Computed values

At the GGA-PBEsol level, a neutral silicon-on-palladium antisite defect in Co<sub>2</sub>PtPdSi<sub>4</sub> (space group Pm) (32-atom supercell) shows an electronic DOS in a window of about ±0.4 eV centered on the Fermi energy of 0.303 states/eV per atom.
According to r²SCAN, zinc replacing indium in InBP<sub>2</sub> (space group P3m1) (1/9 substitution) (remark: doubtful: the average over energy may be far from the value at the Fermi level itself, and can even change the other way) has an electronic DOS in a window of about ±0.4 eV centered on the Fermi energy of 0.106 states/eV per atom.
At the GGA-PBE level, a sheet of Al3BN4 shows an average in-plane Young's modulus of the sheet of 135.7 N/m.
At the MACE-MPA-0 (machine-learned potential) level, ZrNbC<sub>2</sub> (space group R-3m) shows a formation enthalpy of -0.75 eV atom⁻¹.
According to PET-MAD-S 1.6+D3(BJ) (machine-learned potential), the chalcopyrite CuGaS<sub>2</sub> (110) surface (space group I-42d) (t<sub>film</sub> = 9.5 Å) has a surface energy γ of 0.72 J/m2.
According to PBE0@PBE, the Al<sub>3</sub>PN<sub>2</sub> (110) surface (space group Cmc2<sub>1</sub>) (t<sub>film</sub> = 5.0 Å) has a computed min. direct gap of 3.640 eV.
According to GGA-PBE, the HfSiC<sub>2</sub> (11-20) surface (space group R3m) (t<sub>film</sub> = 8.3 Å) has an EA of 3.03 eV.
At the r²SCAN level, In<sub>2</sub>GaP<sub>3</sub> (space group Imm2) shows a volume of 23.8 A^3/atom.
At the TPSS level, Nb3In (space group Pm-3n) shows a volume of 18.6 A^3/atom. Measurements on it find a volume of 18.64 Å³/atom (diffraction).
At the r²SCAN level, Ni<sub>9</sub>Al<sub>2</sub>Ge (space group P-3m1) (remark: doubtful) shows an electronic DOS in a window of about ±0.4 eV centered on the Fermi energy of 0.621 states/eV per atom and a spin polarization P close to the Fermi level of -44.65 %.
According to GGA-PBEsol, neutral fluorine in an interstitial position in rhombohedral BiFeO<sub>3</sub> (space group R3c) (30-atom supercell) has a net spin magnetic moment per cell of 0.998 Bohr magnetons and a highest spin moment of any atom of 3.663 Bohr magnetons.
According to rev-vdW-DF2, TaWS<sub>3</sub>Te (space group P3m1) (remark: doubtful) has an electronic DOS in a window of about ±0.4 eV centered on the Fermi energy of 0.393 states/eV per atom.